Fm-3m Ca(111) on Immm Sr2PdO3(001) by r2SCAN+rVV10 with HSE06 band edges (remark: this method failed a lab check: a barrier's change between two metals on one substrate) => electron barrier 0.341 eV, hole barrier 1.69 eV
Fm-3m Au(110) on Ima2 Sr2In2O5(100), fit 2 by r2SCAN+rVV10 => shortest distance across 2.02 Å
Ca₃BN₃(110) covered by Hf(101̄0) by r2SCAN+rVV10 (remark: this method failed a lab check: work of separation) => work of separation 2.16 J/m²
1L GeS/Al(110) interface by r2SCAN+rVV10 (remark: the sheet didn't stay whole) => unrelaxed work of separation 1.68 J/m², spacing 2.25 Å, work function of the contact 4.13 eV, change of vacuum level on adding the sheet 0.0458 eV
IrSi(101) covered by TiC(100) by r2SCAN+rVV10 => work of separation 2.69 J/m², shortest distance across 1.93 Å, contact potential -0.753 eV
Ba₂YTaO₆ [I4/m, no. 87] by HSE => theoretical band gap 5.08 eV [lab value: Ba2YTaO6 (Fm-3m): band gap 4.6 eV (powder, diffuse reflectance)]
F-43m AlP(110) on F-43m BP(110) by r2SCAN+rVV10 => work of separation 1.83 J/m², shortest distance across 1.96 Å, interface dipole -0.872 eV
LaOF(001) covered by TiN(100) by r2SCAN+rVV10 (remark: this method failed a lab check: work of separation) => work of separation 0.997 J/m²
P-3m1 CaMg2N2(0001) on P42/mnm MgF2(100), fit 2 by r2SCAN+rVV10 with HSE06 band edges => valence offset (film less substrate) 7.17 eV, conduction offset (film less substrate) 0.842 eV
Cu(110) covered by Bi₂Ir₂O₇(100), fit 3 by r2SCAN+rVV10 => work of separation 1.87 J/m², shortest distance across 1.86 Å, contact potential -0.143 eV
P63/mmc Zn(0001) on Immm Sr2PdO3(001) by r2SCAN+rVV10 => shortest distance across 2.19 Å, interface dipole 2.01 eV
Bi₂OS₂(001) covered by ScNiSb(100) by r2SCAN+rVV10 => work of separation 1.31 J/m², shortest distance across 2.21 Å, interface dipole -0.263 eV
double-layer SnSb₂Te₄ by r2SCAN+rVV10 => normal stiffness 31.3 GPa/nm, shear stiffness 17.1 GPa/nm, gap between the layers' outermost nuclei 2.93 Å
Bi2Se3 on ZrSeS by r2SCAN+rVV10 => binding energy 13.3 meV/Å², spacing 3.37 Å
Sn₃Te₄ [R3̄m, no. 166] by r2SCAN+rVV10 => net magnetic moment 0.00 μB per atom
Ag₂O(110) covered by TaB₂(101̄2) by r2SCAN+rVV10 (remark: this method failed a lab check: work of separation) => work of separation 4.25 J/m²